First-principles data

* Ta7NbN4 in P3m1, No. 156, neutral V_Ta (site 6 of 7), 48-atom cell: r2SCAN+SOC density of states within about 0.4 eV of the Fermi level 0.413 states/eV per atom
* In3GaP4 in I-42m, No. 121: HSE06 lattice constant a 5.793 Å, lattice constant c 11.57 Å, density 4.604 g/cm³, mean distance to the nearest neighbour 2.447 Å, shortest distance between two atoms 2.386 Å
* Fe4Co3Ni9 in R-3m, No. 166, Mo_Fe (next to 3 Co and 9 Ni), 25% Mo: PBEsol+DMFT largest lasting moment of a d shell in the paramagnet 2.616 μB, largest instantaneous moment of a d shell 2.813 μB
* titanium(IV) sulfide, Nb_Ti in a sheet, 1 in 12: r2SCAN work function 5.70 eV
* SrPd2Ga in P63/mmc, (10-10) surface, 7.5 Å film: SevenNet-l3i5 (machine-learned potential) surface energy 1.06 J/m2
* ZrCoNiSn in F-43m, No. 216: PBEsol volume 14.9 Å³/atom
* Si2Se, sheet: PBEsol work function 4.69 eV
* In4GaP2As3 in P1, No. 1: HSE06 calculated widest gap near the Fermi level 0.742 eV, calculated gap between filled and empty levels 0.742 eV
* Cu7Zn2 in P-62m, (10-10) surface, 6.0 Å film: r2SCAN mean distance to the nearest neighbour 2.454 Å, distance between the film's outermost nuclei 4.245 Å, shortest distance between two atoms 2.418 Å
* chalcopyrite CuAlS2 in I-42d, In substituting for Cu, 1 in 8: r2SCAN calculated widest gap near the Fermi level 1.058 eV, calculated gap between filled and empty levels 1.058 eV; vs experiment: undoped CuAlS2 (I-42d): band gap 3.5 eV (optical absorption and thermoreflectance)
* Fr2Se3 (110) in Cmc2_1, No. 36, 13.0 Å film: TASK ionization energy 3.59 eV
* SrAu4Sb in F-43m, neutral O interstitial, 24-atom cell, from the pure elements: r2SCAN (remark: doubtful) defect formation energy -1.44 eV
* In2Ge2O7 in Fd-3m, Re substituting for In, 1 in 8: HSE06 (remark: doubtful) calculated widest gap near the Fermi level 2.311 eV; vs experiment: undoped In2Ge2O7 (C2/m): band gap 4.43 eV
* Ir2CoNi, (100)-oriented film, about 7 Å thick, with Fe for the outermost Co: PBEsol (remark: doubtful: the run may have ended in a false, metastable or unconverged electronic or spin state) net moment 0.55 μB/atom
* Sc3PdAg3O8 in C2/m, No. 12, Hg_Ag (site 2 of 2), 1 in 6: r2SCAN+D3(BJ) substitution energy 0.33 eV
* Mn2CoZn in F-43m: OFR2 (remark: doubtful: it includes the strain energy of another functional's geometry) energy of formation 0.12 eV/atom